{"formula": "W2OF8", "sg": "C2/m", "xc": "r²SCAN+rVV10", "b [angstrom]": 8.688, "c lattice constant [angstrom]": 6.522, "theoretical density [g cm⁻³]": 5.343, "avg. NN distance r_NN [angstrom]": 1.881, "conventional unit cell angle β [degrees]": 90.86, "mean bond length at the W site for 6-fold coordination [angstrom]": 1.920}
{"formula": "HOF", "sg": "P212121", "xc": "HSE06+D3", "b [angstrom]": 4.798, "theoretical density [g cm⁻³]": 1.981, "avg. NN distance r_NN [angstrom]": 1.134, "d_min(O–first shell) [angstrom]": 0.992, "d_max from O to its first coordination shell [angstrom]": 0.992}
{"formula": "TeO2", "sg": "C2", "xc": "r²SCAN", "b [angstrom]": 4.660, "c lattice constant [angstrom]": 5.362, "theoretical density [g cm⁻³]": 5.550, "avg. NN distance r_NN [angstrom]": 1.885, "conventional unit cell angle β [degrees]": 95.52, "d_max from Te to its first coordination shell [angstrom]": 1.974, "experimental value": "TeO2 (tetragonal, P41212): density = 5.99 g/cm³ (298 K, X-ray density)"}
{"formula": "selenium disulphide", "sg": "C2", "case": "uniaxial strain ε = +0.5% along [010]", "xc": "r²SCAN+D3(BJ)", "remark": "doubtful: two programs disagree under rev-vdW-DF2", "b [angstrom]": 4.358}
{"formula": "PbGe2Br6", "sg": "C2/m", "xc": "r²SCAN", "remark": "doubtful: two programs disagree under PBEsol", "b [angstrom]": 8.742, "c lattice constant [angstrom]": 6.850}
{"formula": "germanium oxide", "sg": "Pnma", "xc": "r²SCAN", "b [angstrom]": 3.702, "theoretical density [g cm⁻³]": 4.785, "experimental value": "GeO2 (tetragonal, P42/mnm): density = 6.24 g/cm³"}
{"formula": "sulfur(IV) oxide", "sg": "P2_12_12_1", "xc": "HSE06+D3", "b [angstrom]": 5.944, "theoretical density [g cm⁻³]": 1.882, "avg. NN distance r_NN [angstrom]": 1.422, "d_min(S–first shell) [angstrom]": 1.421, "d_max from S to its first coordination shell [angstrom]": 1.424, "experimental value": "SO2 (phase not stated): density = 1.928 g/cm³ (82 K)"}
{"formula": "CaSF6", "sg": "C2", "xc": "PBEsol", "remark": "doubtful", "b [angstrom]": 6.299, "c lattice constant [angstrom]": 6.630, "conventional unit cell angle β [degrees]": 112.7, "mean distance between the calcium site and the 10 closest atoms [angstrom]": 2.635}
{"formula": "C2F4", "sg": "P21/c", "case": "at 4 GPa", "xc": "HSE06+D3", "remark": "doubtful: two programs disagree under rVV10", "b [angstrom]": 5.671, "volumetric strain [%]": -18.24}
{"formula": "potassium bisulfide", "sg": "P2_1/m", "xc": "r²SCAN", "b [angstrom]": 4.930, "c lattice constant [angstrom]": 6.588, "theoretical density [g cm⁻³]": 1.726, "avg. NN distance r_NN [angstrom]": 1.874, "conventional unit cell angle β [degrees]": 100.9, "experimental value": "a = 4.306, b = 4.91, c = 6.538 Å (4 K, neutron powder diffraction, on the paper's own axes); KHS (B22, R-3m): density = 1.71 g/cm³"}
{"formula": "BaCu4As2", "sg": "Cmmm", "case": "at 15 GPa", "xc": "r²SCAN", "b [angstrom]": 14.16, "c lattice constant [angstrom]": 3.965, "theoretical density [g cm⁻³]": 8.112, "avg. NN distance r_NN [angstrom]": 2.460, "d_min(Cu–first shell) [angstrom]": 2.335, "volumetric strain [%]": -14.23}
{"formula": "Au2InAlS2Se2", "sg": "C2", "case": "-1% biaxial strain in the (010) plane", "xc": "r²SCAN", "remark": "doubtful: two programs disagree under PBEsol", "b [angstrom]": 11.87, "c lattice constant [angstrom]": 5.629, "d_min(Au–first shell) [angstrom]": 2.308, "d_max from Au to its first coordination shell [angstrom]": 2.424}
{"formula": "La5Si", "sg": "Cmmm", "xc": "r²SCAN", "remark": "doubtful: two programs disagree under PBEsol", "b [angstrom]": 16.07}
{"formula": "Y2AgAuTe", "sg": "Amm2", "xc": "PBEsol", "b [angstrom]": 4.544, "theoretical density [g cm⁻³]": 7.918, "avg. NN distance r_NN [angstrom]": 2.938, "mean bond length at the Ag site for 3-fold coordination [angstrom]": 2.618, "mean bond length at the Au site for 3-fold coordination [angstrom]": 2.618}
{"formula": "carbon dioxide", "sg": "C2/c", "xc": "r²SCAN+D3(BJ)", "b [angstrom]": 6.120, "theoretical density [g cm⁻³]": 1.599, "avg. NN distance r_NN [angstrom]": 1.160, "conventional unit cell angle β [degrees]": 103.1, "experimental value": "CO2 (solid, Pa-3): density = 1.562 g/cm³ (194.65 K, dry ice)"}
{"formula": "RbSnAlF6", "sg": "P1", "xc": "PBEsol", "b [angstrom]": 5.490, "c lattice constant [angstrom]": 5.546, "theoretical density [g cm⁻³]": 3.996, "avg. NN distance r_NN [angstrom]": 1.971}
{"formula": "α-PbBiVO5", "xc": "r²SCAN", "b [angstrom]": 7.132, "c lattice constant [angstrom]": 7.186, "theoretical density [g cm⁻³]": 7.043, "avg. NN distance r_NN [angstrom]": 1.899, "d_min(O–first shell) [angstrom]": 1.686, "d_max from O to its first coordination shell [angstrom]": 2.254, "experimental value": "a = 5.609, b = 7.111, c = 7.298 Å (298 K, X-ray and neutron diffraction, on the paper's own axes)"}
{"formula": "Hg2ZnSe3", "sg": "Imm2", "xc": "r²SCAN", "remark": "doubtful: two programs disagree under PBEsol", "b [angstrom]": 12.72, "c lattice constant [angstrom]": 6.046}
{"formula": "PtNO2F6", "sg": "Cmmm", "case": "P = 2 GPa", "xc": "r²SCAN+D3(BJ)", "b [angstrom]": 6.794, "c lattice constant [angstrom]": 5.468, "theoretical density [g cm⁻³]": 4.975, "avg. NN distance r_NN [angstrom]": 1.658, "d_min(F–first shell) [angstrom]": 1.881, "d_max from F to its first coordination shell [angstrom]": 1.898}
{"formula": "Ga2SeS", "sg": "Pmn21", "xc": "r²SCAN", "remark": "doubtful: two programs disagree under PBEsol", "b [angstrom]": 5.692}
{"formula": "PdSe2Br2Cl4", "sg": "P-1", "xc": "r²SCAN+D3(BJ)", "remark": "doubtful", "b [angstrom]": 6.594}
{"formula": "CsKBi2O4", "sg": "C2", "xc": "r²SCAN", "remark": "doubtful: two programs disagree under PBEsol", "b [angstrom]": 8.913}
{"formula": "Zr4PtZn", "sg": "Cmmm", "xc": "r²SCAN", "remark": "doubtful: two programs disagree under PBEsol", "b [angstrom]": 11.40}
{"formula": "BiNO2F6", "sg": "Cmmm", "case": "P = 3 GPa", "xc": "HSE06+D3", "b [angstrom]": 6.665, "c lattice constant [angstrom]": 5.656, "theoretical density [g cm⁻³]": 4.742, "avg. NN distance r_NN [angstrom]": 1.726, "d_min(Bi–first shell) [angstrom]": 1.975, "d_max from Bi to its first coordination shell [angstrom]": 1.994}